According to r2SCAN+U, HfV2O6 [Pmn21] has a volume of 10.7 Å³ per atom.
At the revTPSS level, Ta3Al [Cmcm] shows a volume of 17.0 Å³ per atom.
According to r2SCAN meta-GGA, TiNb$_{2}$C [Cmmm] has a volume of 15.1 Å³ per atom.
According to HSE06 hybrid DFT, MgZr(BO3)2 [R-3] has a volume of 9.9 Å³ per atom.
According to r2SCAN+rVV10, Ag2GaAlTe4 [I-4] has a volume of 30.2 Å³ per atom.
According to HSE06 hybrid DFT, CuInTeS [Cc] has a volume of 25.7 Å³ per atom.
According to optB86b-vdW, CaGa [Cmcm] has a volume of 25.2 Å³ per atom.
At the r2SCANh level, pseudowollastonite-type BaGeO$_{3}$ shows a volume of 18.2 Å³ per atom.
According to vdW-DF-cx, Si$_{2}$Te [Cmcm] has a volume of 25.3 Å³ per atom.
At the r2SCAN meta-GGA level, Sc$_{2}$Pd [Fd$\bar{3}$m] shows a volume of 20.1 Å³ per atom.
At the r2SCAN meta-GGA level, Ti$_{2}$SnO$_{6}$ [P4$_{2}$/mnm] shows a volume of 11.0 Å³ per atom.
According to r2SCAN meta-GGA, rock-salt ScSb [Fm$\bar{3}$m] has a volume of 25.4 Å³ per atom. Experimentally, it has a volume of 25.14 Å³/atom (diffraction).
According to r2SCAN+U, CaFeGe$_{2}$O$_{6}$ [C2/c] has a volume of 12.2 Å³ per atom.
At the r2SCAN0 level, Lu$_{2}$CdO$_{4}$ [Fd$\bar{3}$m] shows a volume of 14.5 Å³ per atom.
At the r2SCAN meta-GGA level, Ce$_{4}$C$_{2}$Cl$_{5}$ [Immm] shows a volume of 24.0 Å³ per atom.
At the r2SCAN meta-GGA level, Ba$_{6}$Sr$_{2}$Ni [Fm$\bar{3}$m] shows a volume of 57.3 Å³ per atom.
At the r2SCAN+rVV10 level, Mg$_{4}$CdSe$_{5}$ [P3m1] shows a volume of 26.5 Å³ per atom.
According to r2SCAN+rVV10, Ga$_{7}$Te$_{10}$ [R32] has a volume of 31.4 Å³ per atom. When Ga7Te10 (R32) is measured, the volume is 31.10 Å³/atom (diffraction).
At the r2SCAN meta-GGA level, Dy$_{2}$MgS$_{4}$ [Fd$\bar{3}$m] shows a volume of 24.6 Å³ per atom.
At the HSE06+D3 level, Sb$_{4}$Se$_{3}$S$_{3}$ [R3m] shows a volume of 24.2 Å³ per atom.
According to r2SCAN+D4, SiNCl [Pca21] has a volume of 17.5 Å³ per atom.
At the HSE06 hybrid DFT level, TiSn(BO$_{3}$)$_{2}$ [R$\bar{3}$] shows a volume of 11.2 Å³ per atom.
According to r2SCAN meta-GGA, alpha-CsSb [P2$_{1}$2$_{1}$2$_{1}$] has a volume of 48.3 Å³ per atom. When it is measured, the volume is 46.16 Å³/atom (diffraction).
According to r2SCAN+U, trirutile V$_{2}$WO$_{6}$ has a volume of 10.7 Å³ per atom. Measurements on it find a volume of 10.54 Å³/atom (diffraction).
At the r2SCAN+U level, SrSCl [C2/m] shows a volume of 44.5 Å³ per atom.
At the r2SCAN+rVV10 level, CsNdHgSe$_{3}$ [Cmcm] shows a volume of 32.2 Å³ per atom. In the lab, it shows a volume of 31.80 Å³/atom (153 K, diffraction).
According to r2SCAN meta-GGA, FeCo$_{4}$Ni$_{7}$ [P4/mmm] has a volume of 10.7 Å³ per atom.
According to r2SCAN meta-GGA, Sr$_{3}$OsO$_{7}$ [P4/mbm] has a volume of 13.9 Å³ per atom.
At the r2SCAN+rVV10 level, Na3Mg2SbO6 [C2/m] shows a volume of 10.9 Å³ per atom.
According to r2SCAN meta-GGA, Pd$_{2}$SnSe$_{3}$ [P$\bar{3}$m1] has a volume of 21.2 Å³ per atom.
According to r2SCAN+rVV10, In$_{2}$TeO$_{6}$ [P321] has a volume of 12.2 Å³ per atom.
According to r2SCAN meta-GGA, TiSbO$_{4}$ [P$\bar{1}$] has a volume of 11.7 Å³ per atom.